Simulation summary

GGA-PBEsol predicts that the neutral Rh vacancy (11-fold site) in hexagonal SrRh6Sn3As in #187 (33-site supercell) has a density of electronic states g(E) within roughly 0.4 eV on either side of the Fermi level of 0.452 states/eV per atom.
HSE predicts that triclinic ZrTiTa2Sn2Te12 in #1 (remark: doubtful: it includes the strain energy of another functional's geometry) has a heat of formation of -0.5 eV/atom.
HSE gives neutral Ti on the Te site (next to 3 Hf) in a sheet of Hf2TiTe6 (27-atom supercell, elemental reference states) (remark: doubtful: it includes the strain energy of another functional's geometry) a ΔEf of 4.1 eV.
PBEsol+U predicts that Gd substituting for La in hexagonal LaTiGe3 in #194 (substitution level 1/6) has a density of electronic states g(E) within roughly 0.4 eV on either side of the Fermi level of 0.317 states/eV per atom, a spin polarization near EF of 0.17 %, a cell spin magnetic moment of 7.005 μB and a largest local magnetic moment (spin contribution) of 6.908 μB.
GGA-PBEsol predicts that a slab cut parallel to the (10-10) plane of MgCu3Zn2 (≈11 Å thick, Cu → Ni substitution at the outermost Cu sites) has an electron work function of 4.3 eV.
GGA-PBEsol predicts that a (11-20) slab of hexagonal TaFeGe in #186 (film 8.1 angstroms in thickness) (remark: doubtful) has a density of electronic states g(E) within roughly 0.2 eV on either side of the Fermi level of 0.808 states/eV per atom, a spin polarization near EF of 7.75 % and a largest local magnetic moment (spin contribution) of 2.085 μB.
r²SCAN predicts that Pb substituting for Sn in tetragonal La2YSn in #123 (25% Pb doping) has a density of electronic states g(E) within roughly 0.4 eV on either side of the Fermi level of 1.165 states/eV per atom.
PET-OMat-S (machine-learned potential) predicts that the neutral Fe vacancy (site 1 of 3) in orthorhombic ScFe12 in #71 (in the iron-rich limit, using a cell of 26 atoms) has a ΔEf of 1.6 eV.
r²SCAN predicts that orthorhombic silver indium selenide in #43 has a mean atomic volume of 28 Å³/atom. Experimentally, AgInSe2 (I-42d) has a volume of 27.00 Å³/atom (diffraction).
HSE gives a (0001) slab of hexagonal ScZr3In3 in #176 (film 12.2 angstroms in thickness) a calculated Eg of 0.0 eV.
r²SCAN predicts that neutral H at an interstitial site in monoclinic CaLa2Se4 in #10 (28-site supercell) has a largest host-atom relaxation distance of 0.197 Å.
SevenNet-0 (machine-learned potential) gives monoclinic Hf4Zr2CO2 in #12 a Hill shear modulus of 38.61 GPa, an E_VRH of 107.1 GPa, a highest Gamma-point phonon wavenumber of the calculated cell of 529.3 cm⁻¹, a mixing enthalpy with respect to P-31m Zr6CO2 and P-31m Hf6CO2 of -19.60 meV/atom, a Poisson's ratio (Hill) of 0.387 and a polycrystalline longitudinal sound velocity of 4.391 km/s.
MS1 gives a (001) slab of monoclinic Ta2Pd4Au3 in #12 (film 16.3 angstroms in thickness) (remark: doubtful: it includes the strain energy of another functional's geometry) a surface energy γ of 1.8 J/m2.
MS1 gives a (110) slab of chalcopyrite ZnSiSb2 (film 8.5 angstroms in thickness) (remark: doubtful: it includes the strain energy of another functional's geometry) a surface energy γ of 0.6 J/m2.
PET-OMAD-S (machine-learned potential) predicts that the neutral Mg vacancy (site 1 of 5) in tetragonal Mg12In3Bi in #123 (32-atom supercell, elemental reference states) has a ΔEf of 0.7 eV.
GGA-PBEsol predicts that neutral Sb on the P site in tetragonal In2Al2PSb3 in #115 (32-site supercell) has a calculated max. energy gap near EF of 0.471 eV and a calculated energy gap between occupied and unoccupied states of 0.471 eV.
PET-MAD-S 1.6 (machine-learned potential) gives monoclinic Y2Pt6Al in #12 a Hill shear modulus of 50.94 GPa, an E_VRH of 137.5 GPa, a Poisson's ratio (Hill) of 0.350, a polycrystalline longitudinal sound velocity of 3.957 km/s, a transverse sound velocity vt of the polycrystalline aggregate of 1.903 km/s and a Debye temperature ΘD from the average sound velocity of 242.8 K.
GGA-PBEsol predicts that Hg substituting for Al (site 4 of 5) in trigonal InAl5As4Sb2 in #156 (substitution level 1/20) (remark: doubtful: the moment doesn't fit the electron count, so bands are partly filled on this k-mesh) has a calculated energy gap between occupied and unoccupied states of 0.000 eV.
DFT-LDA predicts that tetragonal Ca5Pd4Ag in #123 has a density of electronic states g(E) within roughly 0.2 eV on either side of the Fermi level of 0.336 states/eV per atom.
vdW-DF predicts that tetragonal AgCu2Cl4 in #111 (remark: doubtful: the smearing may have much effect on the result) has a largest local magnetic moment (spin contribution) of 0.002 μB.
HSE gives Si substituting for Ga (8-fold site) in monoclinic Y3Ir2Ga9 in #12 (substitution level 1/18) a density of electronic states g(E) within roughly 0.4 eV on either side of the Fermi level of 0.202 states/eV per atom.
BEEF-vdW gives Re substituting for Mo in Ta7Mo in P4/mmm (1 in 4) a density of electronic states g(E) within roughly 0.4 eV on either side of the Fermi level of 1.181 states/eV per atom.
DFT-LDA gives neutral O at an interstitial site in orthorhombic Al2NP in #31 (32-site supercell) a calculated max. energy gap near EF of 0.203 eV and a calculated energy gap between occupied and unoccupied states of 0.203 eV.
r²SCAN predicts that Hg substituting for Zn in Mg5Zn in R32 (1 in 8) (remark: doubtful) has a density of electronic states g(E) within roughly 0.4 eV on either side of the Fermi level of 0.301 states/eV per atom.